cubic double perovskite Ba2CaMoO6: theory against experiment

Volume: expt.: 14.71 Å³/atom (diffraction) | calculated: r2SCAN+rVV10 14.61 Å³/atom; DFT (PBE) 15.11 Å³/atom; r2SCAN meta-GGA 14.77 Å³/atom; PET-OMat-S (machine-learned potential) 15.23 Å³/atom; r2SCANh 14.67 Å³/atom; DFT-LDA 14.14 Å³/atom; revTPSS 14.9 Å³/atom; PET-MAD-S 1.6 (machine-learned potential) 14.73 Å³/atom; PET-MAD-S 1.6+D3(BJ) (machine-learned potential) 14.58 Å³/atom; HSE06 hybrid DFT 14.67 Å³/atom; SevenNet-l3i5 (machine-learned potential) 15.37 Å³/atom; SCAN 14.74 Å³/atom; SevenNet-0 (machine-learned potential) 15.36 Å³/atom; DFT (PBEsol) 14.56 Å³/atom
Lattice constant a: expt.: 8.376 Å; 8.38 Å (diffraction); 8.38 Å; 8.378 Å (cubic rock-salt-ordered double perovskite, 300 K, synchrotron X-ray and TOF neutron powder diffraction) | calculated: r2SCAN meta-GGA 8.403 Å; DFT (PBE) 8.456 Å; DFT (PBEsol) 8.352 Å
Highest zone-center phonon (calculated without LO-TO splitting): expt.: 802 cm⁻¹ (powder, Raman) | calculated: DFT (PBEsol) 800.7 cm⁻¹; r2SCAN meta-GGA 811 cm⁻¹; SevenNet-0 (machine-learned potential) 776.5 cm⁻¹; PBE+U 766 cm⁻¹; DFT (PBE) 776.3 cm⁻¹